1. Cu$_{5}$AuGe$_{5}$BO$_{18}$ (space group #1): r²SCAN+U magnetic moment per atom 0.00 μB/atom
2. K2PbSnIBrCl4 (space group P-1), (-112) surface: r²SCAN+rVV10 surface formation energy 0.21 J m-2
3. Zr$_{6}$GeTa$_{2}$O$_{18}$ (space group #15): r²SCAN V/N 12.1 Å³ per atom
4. SiC (space group #36): r²SCAN V/N 10.6 Å³ per atom; vs observed: SiC (R3m): volume = 10.33 Å³/atom (diffraction)
5. Ni$_{7}$Pt$_{4}$ (space group #2), neutral vacant Ni site (Va$_{Ni}$), Ni-rich chemical potentials: r²SCAN formation energy 1.20 eV
6. TiV$_{5}$W$_{3}$Ag (space group #51): r²SCAN formation energy -0.04 eV per atom
7. Ta3Ru8Al5 (space group I4/mmm): r²SCAN bulk modulus B$_{0}$ 249 GPa
8. Cd$_{2}$B$_{2}$O$_{5}$ (space group #2): HSE computed direct band gap 4.38 eV
9. PCl$_{3}$ (space group #62): r²SCAN+rVV10 V/N 27.1 Å³ per atom
10. Mo$_{4}$PdInN$_{2}$ (space group #10): r²SCAN bulk modulus B$_{0}$ 238 GPa
11. Ta$_{2}$NiAs (space group #11): r²SCAN crystallographic density D$_{x}$ 13.59 g/cm³, E$_{hull}$ (compound itself excluded from the hull) 29 meV per atom, cohesive energy (E$_{coh}$) 6.28 eV per atom, Fermi-level density of states 0.47 per eV per atom
12. TlInSeS (space group #160), (0001) facet: r²SCAN+rVV10 surface formation energy 0.34 J m-2
13. ramsdellite-type TiO$_{2}$, (100) facet: r²SCAN ionization potential (IP) 7.89 eV; vs observed: TiO2 (anatase, I41/amd): ionisation energy = 7.3 eV (valence band maximum relative to vacuum)
14. Ba$_{4}$Zn$_{4}$Ge$_{19}$ (space group #217), (321) facet: r²SCAN (remark: may be polar) surface formation energy 0.88 J m-2
15. La$_{4}$Mg$_{3}$W$_{3}$O$_{18}$ (space group #2), Cd at the La position (Cd$_{La}$): the study of a defect in DD-RSH-CAM (with r²SCAN's lattice and size correction) depth of the defect donor level below the conduction band edge (DD-RSH-CAM functional) 3.60 eV, E$_{A}$ − E$_{VBM}$ of the defect (DD-RSH-CAM) 2.33 eV, deepest defect level from the nearest band edge (DD-RSH-CAM) 2.33 eV
16. Na$_{2}$Nb$_{2}$As$_{2}$O (space group #139): GGA-PBEsol formation energy -0.94 eV per atom